Computed values

DFT-PBEsol gives an atomically thin sheet of NiSe a ΔHf of -0.2 eV atom⁻¹.

MEAM (force field) gives L1₁-ordered PtCu (P = 12 GPa) a ΔH relative to the CsCl structure type of -87.24 meV/atom.

DFT (LDA) gives ordered Sn0.5Ge0.5Se2 in P-3m1, trigonal (remark: without LO-TO splitting) a highest-frequency Γ mode without LO–TO splitting of 277 cm^-1.

r²SCAN+SOC predicts that Li2BC2 in I4/mmm, tetragonal has a density of states within about 0.2 eV of the Fermi energy of 0.263 states/eV per atom.

CHGNet 0.3.0 (machine-learned potential) predicts that Ti2InC in P63/mmc (at 12 GPa) has a V/N of 14 A^3/atom.

DFT-PBE predicts that TaCoAl in Cmmm, orthorhombic (P = 4.5 GPa) has a density of states within about 0.2 eV of the Fermi energy of 0.757 states/eV per atom.

DFT-PBE gives Pb3ZrTi2O9 in P4/mmm a calculated band gap of 1.7 eV.

DFT-PBEsol predicts that Pb2SrHfO6 in Fm-3m (on the lattice of Pb2SrIrO6) has a density of states within about 0.2 eV of the Fermi energy of 1.072 states/eV per atom.

AM05 gives Hf3Si3N8 in R3 a calculated lowest direct band-gap energy E_dir of 2.694 eV.

In experiments on WMoS2Se2 (alloy, P63/mmc), the optical gap is 1.74 eV (nanostructure, UV-Vis absorbance). GW (G0W0 from PBE) predicts that WMoS2Se2 in Pm has a calculated band gap of 1.3 eV.

DFT-PBEsol gives MnFeP in P4/nmm, tetragonal a D_calc of 6.982 g cm⁻³, a mean nearest-neighbor separation of 2.218 Å, a lattice parameter a of 3.488 Å, a lattice parameter c of 5.541 Å and a mean P-site bond distance (CN = 9) of 2.358 Å.

DFT-PBEsol predicts that LiCdP in F-43m, cubic (at the lattice parameters of LiZnP) has an ε(0) of 13.

When unstrained GaN (P63mc) is measured, the highest zone-centre phonon is 692 cm⁻¹ (300 K, inelastic x-ray scattering). GFN1-xTB (tight binding) predicts that wurtzite GaN in P6_3mc, hexagonal (+1.5% equibiaxial strain in (11-20)) (remark: without LO-TO splitting) has a highest-frequency Γ mode without LO–TO splitting of 442 cm^-1.

DFT-PBEsol gives Hf3ZrO8 in P-42m (+1% biaxial strain in the (001) plane) a V/N of 11 A^3/atom.

DFT-PBE gives rock-salt LiCl (+2% (001) biaxial strain, out-of-plane dimension fixed) (remark: doubtful) a hole effective mass mh* harmonically averaged over directions of 1.220 mₑ.

In the lab, SnTe (rock salt, Fm-3m) shows a band gap of 0.18 eV. DFT-r2SCAN gives zinc-blende SnTe (remark: doubtful: the gap is so narrow that the bands may be crossed or inverted) a calculated lowest direct band-gap energy E_dir of 0.867 eV.

vdW-DF gives hcp Zr a density of states within about 0.2 eV of the Fermi energy of 1.040 states/eV per atom and an average electron speed at the Fermi level of 3.237 10⁵ m/s.

SCAN predicts that ordered Mg0.5Zn0.5O in P-4m2, tetragonal (+1% equibiaxial strain in (001)) has an E_strained − E_unstrained of 0.752 meV/atom and a mean in-plane stress σ∥ (positive = tensile) of 0.959 GPa.

In the lab, PbZrO3 (Pbam) shows a volume of 14.25 Å³/atom (300 K, diffraction). PET-OMAD-S (machine-learned potential) predicts that PbZrO3 in I4/m, tetragonal has a V/N of 17 A^3/atom.

PBE+D3(BJ) gives ordered Mo0.5W0.5S0.5Se1.5 in P3m1, trigonal a V/N of 19 A^3/atom.

PET-OMAD-S (machine-learned potential) gives In6AlSb7 in I-4m2, tetragonal a bulk modulus B of 45 GPa.

DFT-PBEsol predicts that an atomically thin sheet of MoO3 (+2% in-plane biaxial strain) has an electron affinity (EA) of 6.6 eV.

DFT-HSE06 predicts that a sheet of TiS2 (on the lattice of TiSe2) has a calculated band gap of 1.3 eV.

In the lab, Fe0.5Ni0.5 (alloy, Fm-3m) shows a saturation moment per atom of 1.56 μB (single crystal, 300 K, disordered, volume magnetization). DFT-r2SCAN predicts that L10 NiFe in P4/mmm, tetragonal has a net magnetization of 1.7 μB per atom.

DFT (LDA) predicts that OsIrS4 in P2/m, monoclinic (P = 0.5 GPa) has a density of states within about 0.2 eV of the Fermi energy of 0.896 states/eV per atom.

DFT-PBE gives YTi4Cu3O12 in Im-3, cubic (uniaxially strained by +0.8% along [111]) a density of states within about 0.4 eV of the Fermi energy of 0.199 states/eV per atom, a largest atomic spin magnetic moment of 0.425 μ_B, an E_strained − E_unstrained of 0.452 meV/atom and a uniaxial stress (tension positive) of 1.916 GPa.

DFT-PBEsol predicts that InGaSbBi in R3m has a V/N of 33 A^3/atom.

Experiment gives Fe3O4 (Fd-3m) at ambient pressure a volume of 10.57 Å³/atom (diffraction). DFT-PBEsol predicts that magnetite (Fe3O4) in Fd-3m, cubic (P = 6 GPa) has a V/N of 10 A^3/atom.

PET-OMat-S (machine-learned potential) predicts that ordered Ga0.5Al0.5As in P3m1, trigonal (-0.8% equibiaxial strain in (0001)) has a V/N of 23 A^3/atom.

DFT-r2SCAN predicts that W3Mn3Pt2 in P-6m2, hexagonal has a density of states within about 0.2 eV of the Fermi energy of 0.878 states/eV per atom.

DFT-PBE gives PtCoSi4 in R-3m, rhombohedral a V/N of 14 A^3/atom.

rigid-ion Morse (force field) gives CoZnO2 in P3m1, trigonal a bulk modulus B of 133 GPa.